Compound & Space group & Case & Method & Result & experiment \\
\hline
Au$_5$Mn & P$\bar{6}$2m & at 9 GPa & LDA (VWN) & density of states within about 0.2 eV of the Fermi level 0.446 states/eV per atom; spin polarisation near the Fermi level -31.43 %; largest spin moment on one atom 3.920 μB & - \\
La$_2$MgCa & Fm$\bar{3}$m & - & r²SCAN+SOC & density of states within about 0.2 eV of the Fermi level 0.877 states/eV per atom; mean Fermi velocity 3.888 10⁵ m/s & - \\
MgLaPd2Al & I-4m2 & - & optB88-vdW & density of states within about 0.2 eV of the Fermi level 0.578 states/eV per atom & - \\
IrPt & P4/nmm & - & MS1 & density of states within about 0.2 eV of the Fermi level 1.008 states/eV per atom; mean Fermi velocity 4.919 10⁵ m/s & - \\
L12 GaFe$_3$ & - & biaxial ε$_∥$ = +1%, (001) plane & DFT (PBEsol) & density of states within about 0.2 eV of the Fermi level 0.549 states/eV per atom; mean Fermi velocity 2.631 10⁵ m/s; spin polarisation near the Fermi level -4.90 %; largest spin moment on one atom 2.367 μB; energy relative to the unstrained cell 0.604 meV/atom; mean in-plane stress, positive in tension 0.807 GPa & unstrained GaFe3 (Fm-3m): ordered moment = 2.5 μB (for Fe) \\
InAl3N2As2 & P3m1 & - & HISS & density of states within about 0.2 eV of the Fermi level 0.027 states/eV per atom & - \\
IrNbTaV & F$\bar{4}$3m & - & DFT (PBEsol) & density of states within about 0.2 eV of the Fermi level 0.595 states/eV per atom; shear modulus (Hill average) 113.0 GPa; Young's modulus (Hill average) 294.4 GPa; elastic constant C11 439.8 GPa; elastic constant C12 152.4 GPa; elastic constant C44 96.21 GPa & - \\
Sn$_2$AgMgSr & I$\bar{4}$m2 & +3% strain along the [001] axis, no transverse cell relaxation & HSE03 & density of states within about 0.2 eV of the Fermi level 0.211 states/eV per atom; energy relative to the unstrained cell 6.699 meV/atom; uniaxial stress, positive in tension 2.579 GPa & - \\